Formula	Space group	Case	measured	Functional	Remark	Result
IrNiRu2Si8	P2/m	(001) in-plane biaxial strain of +1%	-	DFT-r2SCAN	-	theoretical band gap 0.00 eV
Nb2S5	C2/m	-	-	SevenNet-l3i5 (machine-learned potential)	without LO-TO splitting	highest-frequency Γ mode without LO–TO splitting 426 1/cm
Ta2NbVO10	Pm	+2% biaxial strain in the (100) plane	-	GLLB-SC	doubtful	CBM effective mass 3.12 m_0
wurtzite CdSe	P63mc	-	shear modulus = 15.29 GPa (polycrystal, 295 K, from pulse-echo speeds of sound), Young's modulus = 50 GPa, C11 = 74.6 GPa (hexagonal, 298 K, ultrasound), C12 = 45.16 GPa (hexagonal, single crystal, 298 K), C13 = 39.26 GPa (single crystal, 300 K)	DFT (LDA)	-	Hill shear modulus 15.56 GPa; E_Hill 42.83 GPa; elastic stiffness c11 79.43 GPa; elastic stiffness c12 49.80 GPa; elastic stiffness c13 42.58 GPa